First-principles data

Compound	Symmetry	System	Theory	Remark	Result	experiment
cubic Nb3Sn	-	+2% uniaxial strain along [111]	DFT-HSE06	-	N(E) within ~0.2 eV of EF 1.057 states/eV per atom; E_strain -3.326 meV per atom; uniaxial stress (+ tensile, − compressive) 0.587 GPa	-
ordered Rb0.2Cs0.6K0.2F	Cm, no. 8	-	evGW0@PBEsol	-	calculated band gap 9.11 eV	-
ZnTiN2	I-42d, no. 122	-	PBE0	-	calculated band gap 3.46 eV	-
KClF6	R-3, no. 148	+0.75% uniaxial strain along [11-20]	r2SCAN+D3(BJ)	-	static relative permittivity 10.5	-
KLaTi2O6	C2/m, no. 12	-	r2SCAN+D3(BJ)-ATM	without LO-TO splitting	highest-frequency Γ mode without LO–TO splitting 838 cm^-1	-
h-ZrRuP	-	-	DFT-HSE06	doubtful: the average over energy may be far from the value at the Fermi level itself, and can even change the other way	N(E) within ~0.2 eV of EF 0.464 states/eV per atom	-
ordered Cd0.5Mg0.5S0.5Te0.5	Pmm2, no. 25	-1.5% biaxial strain in the (100) plane	DFT-PBEsol	doubtful	static relative permittivity 9.2	-
CuO	P4_2/mmc, no. 131	-0.8% uniaxial strain along [100]	DFT-HSE06	without LO-TO splitting	highest-frequency Γ mode without LO–TO splitting 516 cm^-1	unstrained CuO (monoclinic (tenorite), C2/c): highest zone-centre phonon = 625 cm⁻¹ (powder, 300 K, Raman spectroscopy)